Simulation summary

We ran PBE on MnCoPd3Pt3 [Pmm2] and found that its volume per atom is 14.8 Å^3/atom.
We ran SCAN on ordered SnZr₀.₅Ti₀.₅O₃ [#99] and found that its volume per atom is 13.5 Å^3/atom.
We ran PET-MAD-S 1.6 (machine-learned potential) on rutile-type zirconium(IV) oxide and found that its elastic stiffness coefficient c44 is 95.25 GPa.
We ran r2SCAN on cubic perovskite strontium hafnium oxide and found that its Poisson's ratio (Hill) is 0.246, its speed of sound (longitudinal, polycrystalline) is 6.588 km/s, its aggregate shear-wave velocity VS is 3.822 km/s and its θD from elastic constants is 525.9 K. When SrHfO3 (orthorhombic perovskite, Pnma) is measured, the longitudinal speed of sound is 6118 m/s (ceramic, 298 K, 91% dense, ultrasonic pulse-echo), the transverse speed of sound is 3.531 km/s (ceramic, 298 K, 91% dense, ultrasonic pulse-echo) and the Debye temperature is 490 K (ceramic, from elastic constants, 91% dense, ultrasonic pulse-echo).
We ran r2SCAN on C1 Mo1 N3 Ta1 V2 [#156] (+2.4% (0001) biaxial strain, out-of-plane dimension fixed) and found that its electronic DOS g(EF) is 0.270 states/eV per atom, its total energy per atom referenced to zero strain is 24.69 meV atom⁻¹ and its mean in-plane stress (negative in compression) is 16.26 GPa.
We ran PBE on La2YAl3O9 [P4/mmm] (+1.5% biaxial strain in the (001) plane, other dimensions held) and found that its total energy per atom referenced to zero strain is 6.670 meV atom⁻¹ and its mean in-plane stress (negative in compression) is 6.363 GPa.
When SiO2 [Pna21] is calculated with RPBE (remark: doubtful: it includes the strain energy of another functional's geometry), the E_f is -2.67 eV per atom. In the lab, SiO2 (low-temperature quartz, P3121) shows a formation enthalpy of -911.5 kJ/mol, or -3.149 eV/atom (298 K).
We ran rVV10 on Zr4SSe4Te3 [Pm] and found that its calculated density is 5.526 g/cm³, its mean nearest-neighbour (NN) spacing is 2.750 Å, its cell parameter a is 6.559 Å, its unit cell dimension b is 3.795 Å, its lattice constant c is 13.23 Å and its ∠(a, c) of the conventional cell is 91.33 degrees.
When AgSbZr2O6 [P4/mmm] is calculated with PBE, the volume per atom is 14.0 Å^3/atom.
When Na2ScBiSb [P4/nmm] is calculated with PBE, the calculated energy gap is 0.00 eV.
When TaW3S6Te2 [P3m1] (-0.75% uniaxial strain along [1-100]) is calculated with r2SCAN, the near-Fermi-level density of states (DOS, window half-width ≈ 0.4 eV) is 0.213 states/eV per atom.
When ordered Zr₀.₅Ti₀.₅C [#187] is calculated with PBE, the E_f is -0.75 eV per atom.
We ran HSE06@PBE on PtO2 [P63mc] (-3% uniaxial strain along [1-100]) and found that its calculated Eg^dir is 3.416 eV.
When ordered AlP₀.₅Sb₀.₅ [#115] (+2.4% strain along [100], no Poisson relaxation) is calculated with GW (G0W0 from PBE), the calculated Eg^dir is 1.095 eV.
When lutetium orthotantalate [#5] is calculated with PBE, the calculated energy gap is 3.00 eV.
We ran PET-OMat-S (machine-learned potential) on Sr2MnOsO6 [P4/mmm] and found that its G_VRH is 56.04 GPa, its VRH Young's modulus is 146.7 GPa, its elastic stiffness coefficient c11 is 214.5 GPa, its elastic stiffness coefficient c12 is 84.37 GPa, its elastic stiffness coefficient c13 is 77.07 GPa and its elastic stiffness coefficient c33 is 245.8 GPa.
When ordered Ge₁.₅Sn₁.₅N₄ [#6] is calculated with PET-OMat-S (machine-learned potential), the E_f is 0.13 eV per atom.
When Co4 Ge2 V1 [#136] is calculated with PBE, the E_f is -0.05 eV per atom.
When Mn4GaAlB4 [C2/m] is calculated with r2SCAN, the near-Fermi-level density of states (DOS, window half-width ≈ 0.2 eV) is 0.593 states/eV per atom, the spin polarization around the Fermi energy is -41.41 % and the maximum site-projected spin moment is 2.426 μB.
When ordered W₀.₅Mo₀.₅ [#40] ((010) plane strained biaxially by -0.8%) is calculated with EAM (force field), the total energy per atom referenced to zero strain is 3.083 meV atom⁻¹ and the mean in-plane stress (negative in compression) is -3.729 GPa.
We ran PBEsol on ordered Ga₀.₅Al₀.₅N [#156] (+2% (112̄0) biaxial strain, out-of-plane dimension fixed) and found that its lowest optical-branch frequency at the BZ center (negative for an imaginary mode) is 181.4 cm-1, its orientationally averaged electronic relative permittivity εr,∞ is 5.277 and its directionally averaged long-wavelength refractive index is 2.297. When Ga0.5Al0.5N (alloy, P63mc) is measured, the electronic permittivity is 4.4 (film, in the basal plane, infrared ellipsometry).
When Ge2 Ni1 Pt1 [#26] (+2% strain along [001], no Poisson relaxation) is calculated with PBEsol, the near-Fermi-level density of states (DOS, window half-width ≈ 0.2 eV) is 0.314 states/eV per atom.
When t-tellurium (sheared by +3% between the [11̄00] and [0001] axes) is calculated with optB88-vdW (remark: without LO-TO splitting), the ω_max(Γ) is 126 cm-1. As measured, unstrained Te (trigonal, P3121) has a highest zone-centre phonon of 140 cm⁻¹ (300 K, Raman scattering).
We ran PBE on Co3 Fe1 Ge1 Si3 [#146] and found that its magnetization M is 0.13 μ_B/atom.
We ran PET-OMat-S (machine-learned potential) on Ir1 Li2 Mo1 O6 [#148] and found that its bulk modulus B is 154 GPa.
When Ga2 In1 O6 Sc1 [#146] is calculated with SevenNet-0 (machine-learned potential) (remark: without LO-TO splitting), the ω_max(Γ) is 624 cm-1.
When α-titanium [#194] ((0001) plane strained biaxially by -0.8%) is calculated with PBE, the lowest optical-branch frequency at the BZ center (negative for an imaginary mode) is 130.4 cm-1.
We ran HSE06 on ordered PbZr₀.₅Ti₀.₅O₃ [#25] and found that its calculated energy gap is 3.44 eV.
We ran r2SCAN on RbNb4O5F [P4/mmm] (on the lattice of KNb4O5F) and found that its near-Fermi-level density of states (DOS, window half-width ≈ 0.4 eV) is 0.202 states/eV per atom.
We ran LDA on Nb1 Se2 Te2 W1 [#156] and found that its near-Fermi-level density of states (DOS, window half-width ≈ 0.2 eV) is 0.584 states/eV per atom.
When HfTiGe2 [Cmmm] (+2.25% biaxial strain in the (100) plane) is calculated with PBEsol, the longest Hf–neighbour distance in the first coordination sphere is 3.150 Å and the strain component in the direction normal to (100) is -1.950 %.
We ran PBEsol on ordered In₀.₂₅Ga₀.₂₅Al₀.₅P [#156] and found that its hole effective mass mh* harmonically averaged over directions is 0.321 mₑ.